DFT results

[mBEEF] Na4PdPtH4 (Cmmm): density of states N(E) averaged over approximately EF ± 0.2 eV = 0.057 states/eV per atom
[r²SCAN] Pb₃Hf₂O₇ (#139): effective mass of electrons = 0.42 m0
[r²SCAN+D4] CsK₂AsO₄ (#121), at p = 5 GPa: lowest zone-centre optic mode frequency (negative when imaginary) = 53.00 cm^-1, direction-averaged optical dielectric constant = 2.687, n∞ (orientational average) = 1.639, optical birefringence (extraordinary minus ordinary) = -0.002
[rVV10] Pb₂ZnO₂Cl₂ (#12): maximum phonon frequency at Γ (simulation cell) = 576.5 cm^-1
[PBEsol] CdAs2 (I4122), -3% biaxial strain in the (110) plane: mean atomic volume = 23.7 Å3/atom
[optPBE-vdW] chalcopyrite silver indium diselenide: lowest zone-centre optic mode frequency (negative when imaginary) = 21.81 cm^-1
[PET-OMAD-S (machine-learned potential)] BaInSnH (P3m1): elastic constant C44 = 27.22 GPa, Poisson's ratio (Voigt–Reuss–Hill average) = 0.241, speed of sound (longitudinal, polycrystalline) = 3.339 km/s, transverse wave speed cT in a polycrystalline solid = 1.950 km/s, θD from elastic constants = 218.5 K
[rVV10] NiO2F2 (P-1), +2.4% uniaxial strain along [010], other dimensions held: E(ε) − E(0) = 1.795 meV/atom, stress along the uniaxial loading direction (positive for tension) = 2.074 GPa
[r²SCAN] tetragonal SiS2 (I-42d), -0.5% uniaxial strain along [100]: calculated min. direct gap = 3.687 eV
[PET-OMat-S (machine-learned potential)] Sc₂Ag₃ (#139), at p = 10 GPa: mean atomic volume = 17.8 Å3/atom
[revTPSS] antiperovskite Ba₃SnO (#221): heat of formation = -1.51 eV atom⁻¹
[B1WC] nitrogen (#63), uniaxial strain ∥ [010]: +1.5%: calculated band gap = 9.24 eV; vs experiment: N2 (Pa-3): optical gap 8.5 eV (film, 6 K, VUV absorption)
[PBEsol] ZrAgGa2 (P4/mmm), +3% biaxial strain in the (001) plane, other dimensions held: density of states N(E) averaged over approximately EF ± 0.2 eV = 0.367 states/eV per atom, ⟨vF⟩ = 6.207 10⁵ m/s, E(ε) − E(0) = 23.19 meV/atom, mean biaxial stress (tension positive) = 6.646 GPa
[MACE-MPA-0 (machine-learned potential)] ordered InSn₀.₅Ge₀.₅Se₂ (#10): bulk elastic modulus = 48 GPa
[r²SCAN+SOC] ordered Sr₂NBr₀.₅I₀.₅ (#166): mean atomic volume = 25.8 Å3/atom
[PET-MAD-S 1.6+D3(BJ) (machine-learned potential)] ordered AlAs₀.₄P₀.₆ (#160), -1.5% isotropic strain within the (0001) plane: mean atomic volume = 20.7 Å3/atom
[vdW-DF3-opt2] boron monosulfide (#42): heat of formation = -0.52 eV atom⁻¹
[LDA] ordered HgSn₀.₅Si₀.₅Sb₂ (#82): elastic constant C44 = 30.30 GPa, Poisson's ratio (Voigt–Reuss–Hill average) = 0.304, speed of sound (longitudinal, polycrystalline) = 3.443 km/s, transverse wave speed cT in a polycrystalline solid = 1.826 km/s, θD from elastic constants = 193.0 K
[PBEsol] ordered In₀.₅Ga₀.₅ (#187): ρ0λ within the basal plane = 7.058 10⁻¹⁶ Ω m², ρ0λ along c = 6.061 10⁻¹⁶ Ω m²
[SevenNet-l3i5 (machine-learned potential)] ZrCdGa2 (P4/mmm): bulk elastic modulus = 93 GPa
[GFN1-xTB (tight binding)] ordered In₀.₂₅Ga₀.₇₅P₀.₇₅As₀.₂₅ (#38), uniaxial strain ∥ [001]: -1% (remark: without LO-TO splitting): ω_max(Γ) = 339 cm^-1
[r²SCAN] open-framework silicon (Si24), uniaxial strain ∥ [010]: +1.6%: calculated band gap = 0.74 eV; vs experiment: unstrained Si (Cmcm): band gap 1.29 eV (powder, optical absorption edge)
[HSE06] Cu₂SO (#69) (remark: doubtful: it relaxed to a cell whose proportions differ from the given one's by over 8%): mean atomic volume = 14.8 Å3/atom
[HSE06] ordered CdSn₀.₅Si₀.₅P₂ (#121): calculated min. direct gap = 0.982 eV